Simulation summary

r²SCAN run on Pb₂GeSe₂Te (space group P3m1), on the lattice of Pb2SnSe2Te finished: computed smallest direct gap = 1.028 eV
GW (G0W0 from r2SCAN) run on In2O3 (space group C2/m) finished: computed smallest direct gap = 2.419 eV; vs experiment: In2O3 (Ia-3): band gap = 2.61 eV
evGW@r2SCAN run on ordered AgIn₀.₅Ga₀.₅Te₂ (space group I4̄), at 4 GPa finished: computed smallest direct gap = 1.418 eV; vs experiment: AgIn0.5Ga0.5Te2 (alloy, I-42d): band gap = 1.12 eV (film, 295 K, optical absorption edge)
r²SCAN run on Hf₃SnO₈ (space group I4̄2m) finished: computed smallest direct gap = 4.548 eV